{"formula": "monoclinic La2ZnTiO6", "sg": "No. 14", "measured": "band gap = 3.9 eV (powder, diffuse reflectance)", "xc": "HSEsol", "calculated electronic band gap [eV]": 4.71}
{"formula": "(NH4)2NaInF6", "sg": "Fm-3m", "xc": "HSE06", "calculated electronic band gap [eV]": 7.66}